First-principles data

[HSE06 hybrid DFT] LaMn₂Ga₂ [I4/mmm] (remark: not the ground state): aggregate shear-wave velocity VS = 2.744 km s⁻¹, ΘD (elastic) = 324.6 K
[GGA-PBEsol] MgFeNi₂C [P4/mmm]: mean atomic volume = 10.6 Å3/atom
[DFT-LDA] beta-NaS [P63/mmc], +3% biaxial strain in the (0001) plane: mean atomic volume = 21.3 Å3/atom; vs experimental value: unstrained NaS (R-3m): volume 26.23 Å³/atom (diffraction)
[HSE06 hybrid DFT] Nb₂AuC [R-3m], +1.5% biaxial strain in the (10-10) plane: mean atomic volume = 15.2 Å3/atom
[GGA-PBEsol] In₄BAs₄Sb [R3m]: lowest zone-center optical phonon frequency (negative if imaginary) = 30.47 cm^-1
[optB88-vdW] Ti₂Ru₃Bi₂ [R3m] (remark: doubtful: it includes the strain energy of another functional's geometry): enthalpy of formation = -0.11 eV atom⁻¹
[r2SCAN+D3(BJ)] HfTa₂Pt₂S₁₀ [C2/m], +0.75% biaxial strain in the (100) plane: unit-cell parameter a = 12.99 Å, b = 3.505 Å, c-axis length = 13.36 Å, ρ = 6.838 g cm⁻³, nearest-neighbor distance averaged over all atoms = 2.415 Å, minimum distance from Pt to its nearest neighbors = 2.377 Å
[optB88-vdW] In₄BiSb₃ [P-43m], +2.4% uniaxial strain along [001]: mean atomic volume = 38.3 Å3/atom
[SCAN] ScTiMo4 [F-43m], on the lattice of ScHfMo4: DOS within ~0.2 eV of EF = 0.791 states/eV per atom
[HSE06 hybrid DFT] Mo2RuRh3Si2 [I4mm], -2.4% uniaxial strain along [110], other dimensions held: DOS within ~0.2 eV of EF = 0.293 states/eV per atom
[r2SCANh] AuCuAl2O4 [P-6m2], at 4 GPa: computed electronic band gap = 2.24 eV
[WC] WMoSi4 [P4/mmm]: mean atomic volume = 13.5 Å3/atom
[HSE06 hybrid DFT] AgCNSe [Pnnm]: computed Eg^dir = 3.012 eV
[MS2] Mn₃RuSn₈ [P422]: DOS within ~0.4 eV of EF = 0.511 states/eV per atom, spin polarisation in the vicinity of the Fermi level = -10.54 %, largest atomic spin magnetic moment = 3.456 Bohr magnetons
[PET-OMAD-S (machine-learned potential)] ordered Hf₀.₇₅Zr₀.₂₅ [Pmm2]: mean atomic volume = 21.9 Å3/atom
[HSE06+D3(BJ)] SO₃ [P2₁/c], +2% biaxial strain in the (010) plane: lowest zone-center optical phonon frequency (negative if imaginary) = 36.53 cm^-1
[r2SCAN+SOC] Cd₂Hg₂STe₃ [P3m1]: enthalpy of formation = -0.38 eV atom⁻¹
[PET-OMat-S (machine-learned potential)] Zr3IrGa5 [P-62m]: bulk modulus K = 118 GPa
[HSE03] V4In3 [P6/mmm] (remark: not the ground state; doubtful): computed electronic band gap = 0.00 eV
[DD-r2SCANH] Ba2SnS4 [Ama2]: computed electronic band gap = 4.34 eV
[WC] YAgS₂ [P2/m]: direction-averaged hole mass mh (harmonic mean) = 0.391 m_e
[B1WC] VRhSn [F-43m], on the lattice of TaRhSn: computed electronic band gap = 1.31 eV
[WC] ordered CdTe₀.₅Se₀.₅ [P-4m2] (remark: doubtful: it includes the strain energy of another functional's geometry): energy of mixing ΔE_mix (reference states: CdTe and CdSe, both in space group F-43m) = 13.78 meV atom⁻¹
[r2SCAN-L] Rb₂LiTcO₄ [I-4]: electron band mass = 2.20 m_e
[r2SCAN meta-GGA] TlAsF₆ [R-3m] (remark: without LO-TO splitting): highest-frequency Γ mode without LO–TO splitting = 666 cm^-1
[SCAN] Ga₂NAs [P3m1], +1% biaxial strain in the (0001) plane: DOS within ~0.2 eV of EF = 0.113 states/eV per atom, elastic strain energy = 2.001 meV atom⁻¹, ⟨σ∥⟩ (tension positive) = 1.493 GPa
[GGA-PBEsol] GdSnS [P4/nmm]: total magnetic moment per atom = 2.34 μB/atom
[r2SCAN meta-GGA] ordered Hf₀.₅Ti₀.₅S₂ [Pmn2₁]: unit-cell parameter a = 4.929 Å, b = 5.006 Å, c-axis length = 10.77 Å, ρ = 4.433 g cm⁻³, nearest-neighbor distance averaged over all atoms = 2.362 Å
[PET-OMAD-S (machine-learned potential)] GeSi₅ [P3m1]: enthalpy of formation = 0.01 eV atom⁻¹
[HISS] NbRh5 [Cmmm], -2.4% biaxial strain in the (001) plane: computed electronic band gap = 0.00 eV
[MACE-MPA-0 (machine-learned potential)] PtNi5 [P2/m]: maximum phonon frequency at Γ (simulation cell) = 265.7 cm^-1
[r2SCAN meta-GGA] Mn₇Pd [Im-3m]: mean atomic volume = 15.6 Å3/atom